DFT results

Measurements on Y (P63/mmc) find a volume of 33.18 Å³/atom (diffraction). At the LDA level, hcp Y (P63/mmc) shows an atomic volume of 30 Å^3/atom.

According to PBEsol, Mg2HgSeTe2 (I-4m2) has an atomic volume of 31 Å^3/atom.

At the TASK level, rock salt CaSe (ε_biax = -1% in the (001) plane) (remark: doubtful) shows an electron band mass of 0.39 m_0.

Experimentally, ZnSe (F-43m) at ambient pressure has a band gap of 2.7 eV (bulk). According to GW (G0W0 from PBE), cubic ZnSe (at p = 2 GPa) has a theoretical min. direct gap of 2.532 eV.

When PbTe (Fm-3m) is measured, the shear modulus is 22 GPa (cubic, polycrystal, 293 K, isotropic average from single-crystal data), the Young's modulus is 58 GPa, the C11 is 107.95 GPa (single crystal, 303.2 K), the C12 is 7.64 GPa (altaite, 298 K) and the C44 is 13.2 GPa (single crystal). At the PBEsol level, rock-salt PbTe (Fm-3m) shows a G_Hill of 27.55 GPa, an isotropic Young's modulus in the Voigt–Reuss–Hill (VRH) scheme of 68.67 GPa, an elastic modulus C11 of 126.6 GPa, an elastic modulus C12 of 4.33 GPa and an elastic modulus C44 of 15.08 GPa.

As measured, Cs2GeCl6 (Fm-3m) has a volume of 29.56 Å³/atom (diffraction). At the PET-OMat-S (machine-learned potential) level, Cs2GeCl6 (Fm-3m) shows an atomic volume of 33 Å^3/atom.

According to revTPSS, Pt (Fm-3m) (remark: doubtful) has an electronic DOS in a window of about ±0.4 eV centered on the Fermi energy of 1.482 states/eV per atom.

According to PBEsol, Sr2NH (R-3m) (-1.2% uniaxial strain along [11-20]) has a c lattice constant of 18.78 Å, a density of 4.148 g/cc, an avg. NN distance rNN of 2.610 Å, a shortest N nearest-neighbour distance of 2.550 Å, a longest center-to-vertex distance in the N coordination polyhedron of 2.568 Å and a ⟨ε⊥⟩ of 0.274 %.